[r2SCAN] monoclinic SrTaCu₂As₃ (C2, no. 5): volumetric mass density = 6.49 g cm⁻³, formation energy with respect to competing phases = 67 meV/atom, cohesive energy = 4.30 eV per atom
[PBEsol+DMFT at 600 K with a fixed double counting] orthorhombic Nb₈Fe₇IrSb₈ (Imm2, no. 44): magnetic-ion contribution to the states at the poorer edge of the DMFT gap (0 if there is no gap or a wide band sets it) = 0.00 %
[r2SCAN] MnAl2 (C2/c), (130) surface: specific surface energy = 1.57 J/m²
[r2SCAN+U] Sr2LaFe3O9 (P-3c1): total magnetic moment per atom = 0.00 μB per atom
[r2SCAN] α-MoB₂ (P6/mmm, no. 191): enthalpy of formation = -0.27 eV per atom; vs observed: formation enthalpy -96.3 kJ/mol (hexagonal, 298 K)
[r2SCAN] orthorhombic Mn₄OsIr₂Ga (Pmm2, no. 25): shear modulus = 87 GPa, Young's modulus = 226 GPa
[r2SCAN] orthorhombic MnIrB (Amm2, no. 38): volumetric mass density = 12.43 g cm⁻³, formation energy with respect to competing phases = 71 meV/atom, cohesive energy = 5.89 eV per atom, density of states at the Fermi level = 0.30 per eV per atom
[r2SCAN+D4] rhombohedral Sb (R3̄m, no. 166): volume per atom = 30.8 A^3/atom; vs observed: volume 29.96 Å³/atom (4 K, diffraction)
[r2SCAN+U] Ca3Cr2O7 (Cmc21): bulk modulus B = 164 GPa
[r2SCAN+rVV10] cubic Li₃In₃Sn₅ (P4̄3m, no. 215), (110) facet: specific surface energy = 0.67 J/m²
[r2SCAN+rVV10] monoclinic AgGeSb₂ (Pm, no. 6): computed energy band gap = 0.00 eV
[r2SCAN] NaPb3PmO5 (P21/m): enthalpy of formation = -1.88 eV per atom
[r2SCANh] defect pyrochlore NaTaO₃: total magnetic moment per atom = 0.00 μB per atom
[r2SCAN] orthorhombic PON (Pnma, no. 62): computed energy band gap = 2.62 eV
[r2SCAN+rVV10] tetragonal MnCo₂As₂ (I4/mmm, no. 139): volume per atom = 15.2 A^3/atom
[r2SCAN+rVV10] monoclinic SnRuTeO₇ (C2, no. 5): computed energy band gap = 0.50 eV
[r2SCAN+rVV10] triclinic NO₂ (P1̄, no. 2), (001) facet: valence band maximum below the vacuum level = 7.01 eV
[vdW-DF3-opt2] Rb2YSbSe2S2 (R-3m): total magnetic moment per atom = 0.00 μB per atom
[HSE06] monoclinic Ni₄VO₄(BO₃) (P2/m, no. 10): volume per atom = 9.4 A^3/atom
[r2SCAN+U] triclinic V₂MoO₅ (P1̄, no. 2): maximum atomic magnetic moment μ_max = 1.69 Bohr magnetons, volume magnetization μ0M = 0.40 T, energy by which FM order is favored over the best competing order = -19 meV per magnetic atom
[revTPSS] cubic V₆IrSi (Pm3̄, no. 200): enthalpy of formation = -0.50 eV per atom
[r2SCAN] Be4BP (I41/amd): volume per atom = 9.6 A^3/atom
[r2SCAN+U] hexagonal Fe₂In₃VO₉ (P6₃mc, no. 186): shear modulus = 72 GPa, Young's modulus = 191 GPa
[r2SCAN+D4] Bi4As2Se3 (P-3m1) (remark: without spin-orbit coupling): computed energy band gap = 0.57 eV
[r2SCAN] SrVO3F (P21/m): enthalpy of formation = -3.15 eV per atom
[r2SCAN+U] tetragonal NiPd₂O₃ (P4₂/mmc, no. 131) (remark: the magnetic order is undecided): total magnetic moment per atom = 0.11 μB per atom
[r2SCAN+U] cubic Cu₆CoMo₄O₁₆ (F4̄3m, no. 216): volumetric mass density = 1.31 g cm⁻³, formation energy with respect to competing phases = 169 meV/atom
[r2SCAN] tetragonal ZnAl₂SiN₄ (I4̄, no. 82): volume per atom = 10.3 A^3/atom
[r2SCAN] orthorhombic Mn₃B₄ (Immm, no. 71), (101) facet: specific surface energy = 2.31 J/m²
[r2SCAN+U] Ac2FeAlO6 (P4/nbm): total magnetic moment per atom = 0.00 μB per atom
[r2SCAN] triclinic Ti₆VO₁₂ (P1, no. 1), (102̄) facet: specific surface energy = 0.94 J/m²
[HSE06] rhombohedral BiGaO₃ (R3c, no. 161): computed smallest valence-to-conduction band separation at the same k-point = 4.46 eV